Simulation summary

At the PET-OMAD-S (machine-learned potential) level, the scandium gallium nitride Sc2GaN3 in P-3m1, #164 shows a mean atomic volume of 10.6 A^3/atom.
According to HSE06+D3, the strontium cadmium iodide Sr2CdI6 in P-31m, #162 (under 3 GPa) has a mean atomic volume of 37.3 A^3/atom.
At the PET-OMat-S (machine-learned potential) level, Cs8AsPI2 in C2/m, #12 shows a mean atomic volume of 60.3 A^3/atom.
At the LDA level, the La-Ni-Zn-Al compound LaNiZnAl in R3m, #160 shows a mean atomic volume of 18.8 A^3/atom.
According to r2SCAN+rVV10, Sn2STe in Pmn2_1, #31 has a mean atomic volume of 28.7 A^3/atom.
At the PBEsol level, BaFBr in P-6m2, #187 shows a mean atomic volume of 26.2 A^3/atom. Experimentally, BaFBr (P4/nmm) has a volume of 25.20 Å³/atom (diffraction).
According to PBEsol, MgCdSeTe in Cc, #9 has a mean atomic volume of 30.2 A^3/atom.
At the r2SCAN+SOC level, AuGa5 in P-62m shows a mean atomic volume of 17.9 A^3/atom.
According to HSE06+D3(BJ), SiC (silicon carbide) in Cmmm, #65 (biaxial ε_∥ = -0.8%, (001) plane) has a mean atomic volume of 13.9 A^3/atom. In experiments on unstrained SiC (R3m), the volume is 10.34 Å³/atom (diffraction).
At the rVV10 level, the Hf-Pt-Al compound Hf6PtAl2 in P-62m, #189 (under 8 GPa) shows a mean atomic volume of 19.3 A^3/atom.
According to PBEsol, the cesium rubidium gold fluoride CsRb2AuF4 in Imm2, #44 has a mean atomic volume of 21.6 A^3/atom.
At the PET-OMat-S (machine-learned potential) level, In4AlAs2NSb2 in Cm, #8 shows a mean atomic volume of 26.8 A^3/atom.
According to PBEsol, Ga2AlPSb2 in P3m1, #156 (+0.75% strain applied along the [1-100] axis) has a mean atomic volume of 26.0 A^3/atom.
According to r2SCAN, LiInSeS in I2_12_12_1, #24 has a mean atomic volume of 24.5 A^3/atom.
According to HSE06, the Sc-Ag compound Sc2Ag3 in I4/mmm, #139 (under 7.5 GPa) has a mean atomic volume of 18.1 A^3/atom.
At the AM05 level, the sodium lithium zinc oxide NaLiZnO2 in P3m1, #156 shows a mean atomic volume of 10.9 A^3/atom.
At the rMS-RPBEl level, the Ti-Ni compound Ti2Ni in I4/mmm, #139 (biaxial ε_∥ = -1.2%, (001) plane) shows a mean atomic volume of 14.5 A^3/atom. Experimentally, unstrained Ti2Ni (Fd-3m) has a volume of 15.11 Å³/atom (diffraction).
At the PBEsol+D3 level, BaZnO2 (barium zincate) in Cmcm, #63 (under 5 GPa) shows a mean atomic volume of 14.4 A^3/atom. In the lab, BaZnO2 (P3121) at ambient pressure shows a volume of 16.84 Å³/atom (diffraction).
At the PBEsol level, the vanadium nickel silicide VNi2Si3 in P-4m2, #115 shows a mean atomic volume of 13.1 A^3/atom.
According to LDA, PtCu2Al in F-43m has a mean atomic volume of 12.6 A^3/atom.
According to PET-OMat-S+D3(BJ) (machine-learned potential), YTeBr in P4/nmm has a mean atomic volume of 26.8 A^3/atom.
According to r2SCAN, Ti3C2Ga in P6_3/mmc, #194 has a mean atomic volume of 12.5 A^3/atom.
At the PET-OMAD-S (machine-learned potential) level, the molybdenum tungsten germanide MoW3Ge8 in Immm, #71 shows a mean atomic volume of 14.9 A^3/atom.
At the r2SCAN-L level, TiCu3 in Fm-3m shows a mean atomic volume of 12.9 A^3/atom.